Simulation summary

| Formula | Space group | Functional | Result | measured |
|---|---|---|---|---|
| α-quartz SiO2 | - | PBEsol+D3(BJ) | calculated smallest direct gap 5.998 eV | SiO2 (P42/mnm): optical gap = 8.75 eV (single crystal, 290 K, optical absorption threshold) |
| ordered Hg0.5Zn0.5S | R3m | DFT-LDA | average volume per atom 21 Å³/atom | - |